DFT results

Compound  Space group  System  experiment  Functional  Remark  Result
GeSiC2  I-42d, No. 122  (110) slab, 6.4 Å thick hydrogen-passivated film  -  HSE06@PBE  -  computed band-gap energy 3.51 eV
LiAlO2  P41212  (001) surface, 6.3 Å film  -  HSE06@PBE  -  ionization potential (IP) 7.69 eV
InGa2P3  P63mc, No. 186  Vac_Ga^0 defect (site 1 of 2), 36-atom supercell, elemental reference states  -  r2SCAN  -  defect formation enthalpy ΔH_f 4.71 eV
MgCd2Zn3O6  P31m  (10-10) surface, 15.3 Å film  -  PBE  -  ionization potential (IP) 5.74 eV
NaGaSe2  I4/mcm, No. 140  Vac_Ga^0 defect, cell size N_atoms = 32  -  r2SCAN  -  mean outward NN displacement Δr around the defect 0.003 angstrom; largest displacement magnitude among host-lattice atoms 0.156 angstrom
NiAsSe3  C2/m  -  -  PBE  doubtful: it includes the strain energy of another functional's geometry  E_f -0.10 eV/atom
GaAl2P3  Imm2, No. 44  Si_P defect (next to 2 Al and 2 Ga), 1 out of 15  -  PET-OMAD-S (machine-learned potential)  -  energy of substitution 2.01 eV
SnGeSi  P3m1, No. 156  -  -  PBEsol  -  E_f 0.11 eV/atom
PdTa2S4Se2  C2/m, No. 12  -  -  PBE+D3(BJ)  -  E_f -0.86 eV/atom
GaBNP  P-6m2, No. 187  C_N defect, 1 out of 9  -  optB88-vdW  -  cell spin magnetic moment 1 μ_B; maximum spin magnetic moment on a single atom 0.696 μ_B
Al4P2AsSb  Cm, No. 8  (010) slab, 4.1 Å thick film  -  r2SCAN+rVV10  doubtful: it includes the strain energy of another functional's geometry  γ_surf 0.74 J/m2
Al5P3Sb2  R3m, No. 160  (11-20) slab, 8.2 Å thick film  -  PBE  -  computed band-gap energy 0.89 eV
Mg4SnSiO8  F-43m, No. 216  Vac_Mg^0 defect, 28-atom supercell, elemental reference states  -  PET-OMat-S (machine-learned potential)  -  defect formation enthalpy ΔH_f 8.29 eV
Ge3SiO8  R-3  Sb substituting for Ge, 1 in 6  -  LDA  doubtful: it includes the strain energy of another functional's geometry  energy of substitution 2.16 eV
InGaSSe  R3m  -  -  PET-MAD-S 1.6+D3(BJ) (machine-learned potential)  -  elastic constant C44 11.23 GPa
epsilon-cobalt monosilicide  -  (001) slab, 4.4 Å thick film  CoSi (P213): work function = 4.87 eV (polycrystal)  PBE  -  workfunction 4.63 eV
Ni7Si4  P-6m2, No. 187  -  -  rSCAN  -  E_f -0.45 eV/atom
GaAl2N3  P3m1, No. 156  Vac_Al^0 defect (site 2 of 2), cell size N_atoms = 24  -  rSCAN  -  cell spin magnetic moment 3 μ_B; maximum spin magnetic moment on a single atom 0.266 μ_B
Mg4CdO5  R-3m, No. 166  -  -  HSE06  -  computed band-gap energy 3.88 eV
TaNbCN  R3m, No. 160  (11-20) slab, 7.8 Å thick film  -  PBE  doubtful: it includes the strain energy of another functional's geometry  γ_surf 2.77 J/m2
HAlO2  Cmc21  sheet, 3 layers  -  MACE-MPA-0+D3(BJ) (machine-learned potential)  -  cleaving energy 1.09 J/m2
Pa3Sb4  I-43d, No. 220  Zr_Pa defect, 8.33% Zr doping  -  AM05  -  mean density of states in a window of roughly ±0.4 eV centred on E_F 2.187 states/eV per atom
RuRh  P-6m2, No. 187  (11-20) slab, 8.1 Å thick film  -  RPBE  -  workfunction 4.36 eV
HgLiTe  Pnma  (100) surface, 7.8 Å film  -  r2SCAN  -  ionization potential (IP) 4.94 eV
Nb2WCN2  P3m1, No. 156  Vac_Nb^0 defect (next to 3 C and 3 N), cell size N_atoms = 24  -  PBE  -  mean outward NN displacement Δr around the defect 0.068 angstrom; largest displacement magnitude among host-lattice atoms 0.124 angstrom
Al2Cu  Pmmm, No. 47  Cu_Al^0 defect (next to 8 Al and 4 Cu), 36-atom supercell, Al-rich conditions  -  PBEsol  -  defect formation enthalpy ΔH_f -0.02 eV
Cd2InGa3S8  C2, No. 5  -  -  r2SCAN  -  mean nearest-neighbour (NN) distance of indium for a coordination number of 4 2.512 angstrom; mean nearest-neighbour (NN) distance of gallium for a coordination number of 4 2.300 angstrom
YInSc5N7  Cm, No. 8  -  -  PET-MAD-S 1.6+D3(BJ) (machine-learned potential)  -  cell volume per atom 11.8 Å³ per atom
orthorhombic platinum silicide  -  -  formation enthalpy = -120 kJ/mol (298.15 K)  PET-OMAD-S (machine-learned potential)  -  E_f -0.74 eV/atom
GeBiSbTe4  R3m, No. 160  Te_Sb^0 defect, 28-atom supercell, elemental reference states  -  rev-vdW-DF2  -  defect formation enthalpy ΔH_f 0.89 eV
Cs3OCl  Pnma, No. 62  (010) slab, 6.7 Å thick film  -  MACE-MPA-0 (machine-learned potential)  -  γ_surf 0.15 J/m2
Al6PN5  Cm  -  -  SevenNet-l3i5 (machine-learned potential)  -  v_t (polycrystal) 5.079 km s⁻¹; elastic Debye temperature θ_D 740.2 K